Simulation summary

SevenNet-0 (machine-learned potential) gives Ti3Mn [Pm-3m] (remark: without LO-TO splitting) a highest-frequency Γ mode without LO–TO splitting of 190 cm⁻¹.

GGA-PBEsol gives cubic TaPd3 [Pm-3m, #221] (remark: without LO-TO splitting) a highest-frequency Γ mode without LO–TO splitting of 205 cm⁻¹.

PET-OMAD-S+D3(BJ) (machine-learned potential) gives CdZnSSe [P3m1] (remark: without LO-TO splitting) a highest-frequency Γ mode without LO–TO splitting of 290 cm⁻¹.

GGA-PBEsol gives rhombohedral GaAlP2 [R3m, #160] (-1.2% isotropic strain within the (0001) plane) (remark: without LO-TO splitting) a highest-frequency Γ mode without LO–TO splitting of 455 cm⁻¹.

rVV10 predicts that rhombohedral GeBi2Te4 [R-3m, #166] (pressure: 2 GPa) (remark: without LO-TO splitting) has a highest-frequency Γ mode without LO–TO splitting of 146 cm⁻¹. In experiments on GeBi2Te4 (R-3m) at ambient pressure, the highest zone-centre phonon is 152 cm⁻¹ (single crystal, 300 K, Raman scattering).

GGA-PBE predicts that RbK2Mn2F7 [I4/mmm] (+1.5% biaxial strain in the (001) plane, other dimensions held) (remark: not the ground state; without LO-TO splitting) has a highest-frequency Γ mode without LO–TO splitting of 384 cm⁻¹.

GFN1-xTB (tight binding) gives tetragonal In2PAs [P-4m2, #115] (pressure: 4 GPa) (remark: without LO-TO splitting) a highest-frequency Γ mode without LO–TO splitting of 363 cm⁻¹.

LDA predicts that an isolated sheet of BSb (remark: without LO-TO splitting) has a highest-frequency Γ mode without LO–TO splitting of 734 cm⁻¹.

r²SCAN predicts that SnSi2GeO8 [C2] (remark: without LO-TO splitting) has a highest-frequency Γ mode without LO–TO splitting of 1101 cm⁻¹.

LDA predicts that orthorhombic GeSi2 [Imm2, #44] (remark: without LO-TO splitting) has a highest-frequency Γ mode without LO–TO splitting of 489 cm⁻¹.

GGA-PBEsol gives rock-salt BaS [Fm-3m, #225] (+0.5% isotropic strain within the (001) plane) (remark: without LO-TO splitting) a highest-frequency Γ mode without LO–TO splitting of 151 cm⁻¹. Experiment gives unstrained BaS (Fm-3m) a highest zone-centre phonon of 150 cm⁻¹ (infrared reflection TO mode).

GGA-PBE predicts that cubic MnFe3 [Pm-3m, #221] (+1.5% isotropic strain within the (001) plane) (remark: doubtful; without LO-TO splitting) has a highest-frequency Γ mode without LO–TO splitting of 203 cm⁻¹.